Calculated properties

DFT (LDA) gives NaBiTi2O6 [P4mm] (at 8 GPa) a theoretical smallest direct gap of 2.308 eV. As measured, Bi0.5Na0.5TiO3 (rhombohedral perovskite, R3c) at ambient pressure has a band gap of 3.3 eV.
DFT (LDA) gives W4S7Se [Pm] a theoretical smallest direct gap of 1.358 eV.
HSE03 gives W2MoSi6 [C222, no. 21] ((100) biaxial strain, ε = +2.4%) a theoretical smallest direct gap of 0.872 eV.
DFT (LDA) predicts that zirconium(IV) silicate [Pnc2, no. 30] (in the unit cell of ZrTiO4) has a theoretical smallest direct gap of 3.079 eV.
DFT-PBE gives Zn2HfGeO6 [R3] a theoretical smallest direct gap of 2.831 eV.
PBE+D3(BJ) gives MgHgCl4 [P-4m2] (at 4 GPa) a theoretical smallest direct gap of 2.353 eV.
DFT-PBE gives MgZnO2 [Cm] (+2.4% uniaxial strain along [010], other dimensions held) a theoretical smallest direct gap of 1.765 eV. In experiments on MgZnO2 (alloy, P63mc), the band gap is 4.5 eV (film).
rev-vdW-DF2 gives ordered W0.5Mo0.5Se2 [P-6m2, no. 187] a theoretical smallest direct gap of 1.259 eV. Experimentally, W0.5Mo0.5Se2 (alloy, P63/mmc) has a smallest direct gap of 1.56 eV (optical absorption at room temperature).
DFT-PBE gives quartz-type germanium(IV) oxide a theoretical smallest direct gap of 3.158 eV. Measurements on it find a band gap of 6.6 eV (hexagonal, quartz type).
HSE06@PBE gives ordered W0.75Mo0.25Se2 [Pmm2, no. 25] ((010) biaxial strain, ε = +4.5%) a theoretical smallest direct gap of 1.492 eV.
RPBE gives YInN2 [P3m1, no. 156] a theoretical smallest direct gap of 0.815 eV.
DFT-PBEsol gives a sheet of GeYSbSe4 (on the lattice of GeBiSbSe4) a theoretical smallest direct gap of 1.341 eV.
GFN1-xTB (tight binding) predicts that Ge5Si9 [C2, no. 5] has a theoretical smallest direct gap of 0.580 eV.
DFT-r2SCAN gives a sheet of cadmium dibromide (in-plane strain: -0.75%, biaxial) a theoretical smallest direct gap of 3.987 eV.
DFT-PBEsol gives ordered BaZr0.5Ti0.5O3 [P4/mmm, no. 123] (at p = 2 GPa) a theoretical smallest direct gap of 2.023 eV.
GW (G0W0@PBE) predicts that zinc-blende AlAs [F-43m] (+4.5% uniaxial strain along [001], other dimensions held) has a theoretical smallest direct gap of 2.223 eV. When unstrained AlAs (cubic, F-43m) is measured, the smallest direct gap is 2.95 eV.
DFT-PBE gives LaLuAl2O6 [R32, no. 155] ((0001) biaxial strain, ε = +2%) a theoretical smallest direct gap of 4.818 eV.
DFT-PBEsol gives w-BN [P63mc] a theoretical smallest direct gap of 8.202 eV. Experimentally, BN (hexagonal (layered), P63/mmc) has a smallest direct gap of 6.42 eV (film, 300 K, photocurrent excitation spectroscopy).
DFT-HSE06 predicts that GeC [P63/mmc] (started as P63/mmc) has a theoretical smallest direct gap of 2.076 eV.
DFT-PBE gives tetragonal PbTiO3 [P4mm] (-0.75% uniaxial strain along [110]) a theoretical smallest direct gap of 2.854 eV.
DFT-HSE06 gives As2S3 [C2/m] (on the lattice of As2Se3) a theoretical smallest direct gap of 1.355 eV. Experiment gives unstrained As2S3 (phase not stated) a smallest direct gap of 2.9 eV (single crystal, 10 K, strong direct-transition edge, optical absorption).
DFT-PBEsol predicts that BaAl2HfO6 [P4/mmm, no. 123] has a theoretical smallest direct gap of 2.450 eV.
GW (G0W0@PBE) predicts that ordered K0.5Na0.5LiSe [P4mm, no. 99] has a theoretical smallest direct gap of 3.648 eV.
DFT-r2SCAN predicts that YScInN3 [P3m1, no. 156] ((0001) biaxial strain, ε = -3%) has a theoretical smallest direct gap of 2.176 eV.